| compound | symmetry | system | theory | mean atomic volume [A^3/atom] | measured |
|---|---|---|---|---|---|
| AuCuSn₂ | #164 | - | LDA | 20 | - |
| ZrTiSiN | #160 | - | PET-OMat-S (machine-learned potential) | 14 | - |
| TaWGe₂Si₂ | #12 | +2% equibiaxial strain in (010) | PBEsol | 15 | - |
| BeCd₂HgSe₄ | #6 | - | PET-OMAD-S (machine-learned potential) | 25 | - |
| wurtzite InAs | - | - | LDA | 27 | InAs (F-43m): volume 27.79 Å³/atom (diffraction) |
| cristobalite-type BPO₄ | #82 | under uniaxial strain of +1% in the [100] direction | PBE+D3(BJ) | 10 | unstrained BPO4 (I-4): volume 10.38 Å³/atom (diffraction) |
| B2 CoFe | - | - | rSCAN | 11 | volume 11.66 Å³/atom (diffraction) |
| In₃GaAl₂N₆ | #8 | +1% equibiaxial strain in (100) | PBE | 14 | - |